Formula, Space group, System, Functional, Remark, Result, lab value
cubic Ba₂MoCrO₆, "Fm-3m, No. 225", "substitutional scandium on the molybdenum site, 1 in 4", r2SCAN meta-GGA, -, "lattice parameter along the a axis 8.021 Å; doped-site bond distance d_avg, averaged over the 6 nearest neighbours 2.089 Å; relative change in volume per atom 1.140 %", -
trigonal Li₂PdI₆, "P-31m, No. 162", -, HSE06+D3, -, lattice parameter along the a axis 7.041 Å; lattice parameter c 7.033 Å; density ρ 4.849 g/cm3; avg. NN distance rNN 2.729 Å; average spacing between neighboring layers 7.033 Å, -
tetragonal Ir₂CoPt, "P4mm, No. 99", "substitutional aluminum on the cobalt site, 1 in 8", GGA-PBEsol, -, "lattice parameter along the a axis 2.694 Å; lattice parameter c 7.453 Å; doped-site bond distance d_avg, averaged over the 12 nearest neighbours 2.659 Å; relative change in volume per atom 0.670 %", -
Ti5O9, P-1, "Zr substituting for Ti (site 6 of 6), 1 in 10", r2SCAN meta-GGA, -, "lattice parameter along the a axis 5.636 Å; b-axis length 7.199 Å; lattice parameter c 8.533 Å; doped-site bond distance d_avg, averaged over the 6 nearest neighbours 2.079 Å; relative change in volume per atom 2.617 %", -
tetragonal Mg₂CuAlSe₄, "I-42m, No. 121", "substitutional iron on the magnesium site, 1 in 8", r2SCAN meta-GGA, -, "lattice parameter along the a axis 5.742 Å; lattice parameter c 11.47 Å; doped-site bond distance d_avg, averaged over the 4 nearest neighbours 2.469 Å; relative change in volume per atom -0.844 %", -
tetragonal RhNi, "I4₁/amd, No. 141", -, r2SCAN meta-GGA, -, lattice parameter along the a axis 3.613 Å; lattice parameter c 7.443 Å, -
tetragonal Bi₂O₂Te (bismuth oxytelluride), "I4/mmm, No. 139", "substitutional manganese on the bismuth site, 1 in 10", r2SCAN meta-GGA, -, "lattice parameter along the a axis 3.968 Å; lattice parameter c 12.80 Å; doped-site bond distance d_avg, averaged over the 4 nearest neighbours 1.904 Å; relative change in volume per atom -0.922 %", -
monoclinic RbAg₂PS₂Se₂, "C2, No. 5", "substitutional zinc on the silver site, 1 in 8", r2SCAN meta-GGA, -, "lattice parameter along the a axis 10.73 Å; b-axis length 6.607 Å; lattice parameter c 7.470 Å; doped-site bond distance d_avg, averaged over the 5 nearest neighbours 2.562 Å; relative change in volume per atom 3.535 %", -
rhombohedral MgScPd₄Sn₂, "R-3m, No. 166", -, r2SCAN meta-GGA, -, lattice parameter along the a axis 4.592 Å; lattice parameter c 22.51 Å, -
rhombohedral Ba₃NiO₄, "R-3c, No. 167", "substitutional chlorine on the oxygen site (next to 6 Ba), 1 in 16", r2SCAN meta-GGA, -, "lattice parameter along the a axis 7.944 Å; lattice parameter c 16.68 Å; doped-site bond distance d_avg, averaged over the 6 nearest neighbours 3.000 Å; relative change in volume per atom 3.077 %", -
monoclinic La₂TaNbO₈, "P2, No. 3", "substitutional phosphorus on the oxygen site (site 1 of 4), 12.5% P", r2SCAN meta-GGA, -, lattice parameter along the a axis 5.435 Å; b-axis length 6.032 Å; lattice parameter c 5.518 Å; average distance from the dopant site to its nearest neighbor 2.528 Å; relative change in volume per atom 7.558 %, -
Cr23C6, Fm-3m, "W substituting for Cr (12-fold site), 1 in 23", r2SCAN meta-GGA, -, "lattice parameter along the a axis 10.53 Å; doped-site bond distance d_avg, averaged over the 12 nearest neighbours 2.582 Å; relative change in volume per atom 1.530 %", -
trigonal PdPt₂NiGe₂, "P3m1, No. 156", "substitutional iridium on the platinum site (next to 4 Ge, 3 Pd and 3 Pt), 1 in 12", r2SCAN meta-GGA, -, "lattice parameter along the a axis 4.003 Å; lattice parameter c 6.491 Å; doped-site bond distance d_avg, averaged over the 10 nearest neighbours 2.732 Å; relative change in volume per atom -0.229 %", -
D019 WIr3, P63/mmc, "Pt substituting for Ir, 1 in 18", r2SCAN meta-GGA, -, "lattice parameter along the a axis 5.512 Å; lattice parameter c 4.406 Å; doped-site bond distance d_avg, averaged over the 12 nearest neighbours 2.751 Å; relative change in volume per atom 0.304 %", -
triclinic YRuAl₁₁, "P-1, No. 2", -, r2SCAN meta-GGA, -, lattice parameter along the a axis 5.175 Å; b-axis length 6.821 Å; lattice parameter c 7.051 Å, -
orthorhombic SrHgGeSe₄, "Ama2, No. 40", "substitutional chlorine on the selenium site (site 1 of 3), 1 in 16", r2SCAN meta-GGA, -, "lattice parameter along the a axis 10.88 Å; b-axis length 10.68 Å; lattice parameter c 6.841 Å; doped-site bond distance d_avg, averaged over the 2 nearest neighbours 2.716 Å; relative change in volume per atom -0.456 %", -
trigonal Y₃IrPd₂Al₃, "P31m, No. 157", -, r2SCAN meta-GGA, -, lattice parameter along the a axis 7.036 Å; lattice parameter c 4.133 Å, -
Ba2LaRuO6, P-1, "Br substituting for O (site 3 of 3), 1 in 18", r2SCAN meta-GGA, not the ground state, lattice parameter along the a axis 5.987 Å; b-axis length 6.056 Å; lattice parameter c 6.244 Å; average distance from the dopant site to its nearest neighbor 2.473 Å; relative change in volume per atom 3.760 %, -
tetragonal Mg₂CdHgTe₄, "I-4, No. 82", "substitutional phosphorus on the tellurium site, 1 in 16", r2SCAN meta-GGA, -, "lattice parameter along the a axis 6.477 Å; lattice parameter c 12.93 Å; doped-site bond distance d_avg, averaged over the 4 nearest neighbours 2.501 Å; relative change in volume per atom -2.026 %", -
ordered Sr₀.₅Ca₀.₅Ga, -, "(010) film, about 8 Å thick (on the ordered crystal's own axes)", GGA-PBEsol, -, lattice parameter along the a axis 4.427 Å; b-axis length 12.00 Å; avg. NN distance rNN 2.863 Å; height difference Δz between the highest and lowest atoms 6.500 Å, -
hexagonal indium nitride, -, "substitutional lithium on the indium site, 1 in 18", r2SCAN meta-GGA, -, "lattice parameter along the a axis 3.540 Å; lattice parameter c 5.708 Å; doped-site bond distance d_avg, averaged over the 4 nearest neighbours 2.170 Å; relative change in volume per atom -0.682 %", -
monoclinic Ti₂IrSi₂, "C2/m, No. 12", "substitutional manganese on the iridium site, 1 in 6", r2SCAN meta-GGA, -, "lattice parameter along the a axis 9.660 Å; b-axis length 3.862 Å; lattice parameter c 8.983 Å; doped-site bond distance d_avg, averaged over the 4 nearest neighbours 2.287 Å; relative change in volume per atom -0.811 %", -
rhombohedral VMo₇, "R-3m, No. 166", -, r2SCAN meta-GGA, -, lattice parameter along the a axis 8.845 Å; lattice parameter c 10.85 Å, -
orthorhombic MgCdHg₆Se₈, "Amm2, No. 38", -, r2SCAN meta-GGA, -, lattice parameter along the a axis 8.716 Å; b-axis length 8.703 Å; lattice parameter c 12.29 Å, -
Sb2S2Te, R3m, -, r²SCAN+D3(BJ), -, lattice parameter along the a axis 4.019 Å; lattice parameter c 28.66 Å; density ρ 5.408 g/cm3; avg. NN distance rNN 2.823 Å; average spacing between neighboring layers 9.552 Å, -
tetragonal TiAl₃ (titanium trialuminide), "I4/mmm, No. 139", "substitutional hafnium on the titanium site (site 1 of 2), 12.5% Hf", r2SCAN meta-GGA, -, "lattice parameter along the a axis 3.863 Å; lattice parameter c 33.78 Å; doped-site bond distance d_avg, averaged over the 12 nearest neighbours 2.832 Å; relative change in volume per atom 1.172 %", -
orthorhombic calcium metagermanate perovskite, -, "substitutional zinc on the calcium site, 1 in 8", GGA-PBEsol, -, "lattice parameter along the a axis 5.274 Å; b-axis length 7.460 Å; lattice parameter c 5.228 Å; doped-site bond distance d_avg, averaged over the 8 nearest neighbours 2.432 Å; relative change in volume per atom -1.086 %", -
cubic SrCa₃Pt, "Pm-3m, No. 221", "substitutional silver on the platinum site, 25% Ag", r2SCAN meta-GGA, -, "lattice parameter along the a axis 5.769 Å; doped-site bond distance d_avg, averaged over the 6 nearest neighbours 2.983 Å; relative change in volume per atom 2.929 %", -
PdNi4, C2/m, -, GGA-PBEsol, -, lattice parameter along the a axis 8.342 Å; b-axis length 2.553 Å; lattice parameter c 6.164 Å; density ρ 10.02 g/cm3; avg. NN distance rNN 2.441 Å; β angle of the conventional unit cell 120.5 °, -
orthorhombic CsCNSe, "Pnma, No. 62", -, HSE06 hybrid DFT, -, lattice parameter along the a axis 8.330 Å; b-axis length 6.598 Å; lattice parameter c 8.608 Å; density ρ 3.340 g/cm3; avg. NN distance rNN 1.845 Å; shortest interatomic distance d_min 1.174 Å, "a = 8.119, b = 6.339, c = 8.481 Å (single crystal, single-crystal X-ray diffraction, on the paper's own axes)"
KFe2Se3, Cmcm, -, GGA-PBEsol, -, lattice parameter along the a axis 8.758 Å; b-axis length 11.24 Å; lattice parameter c 5.284 Å; density ρ 4.952 g/cm3; avg. NN distance rNN 2.411 Å; shortest interatomic distance d_min 2.227 Å, "a = 9.357, b = 11.551, c = 5.627 Å (powder, on the paper's own axes)"
orthorhombic Y₃Pt₂Si₃, "Cmcm, No. 63", -, r2SCAN meta-GGA, -, lattice parameter along the a axis 4.267 Å; b-axis length 10.34 Å; lattice parameter c 14.21 Å; density ρ 7.857 g/cm3; avg. NN distance rNN 2.667 Å; shortest interatomic distance d_min 2.472 Å, -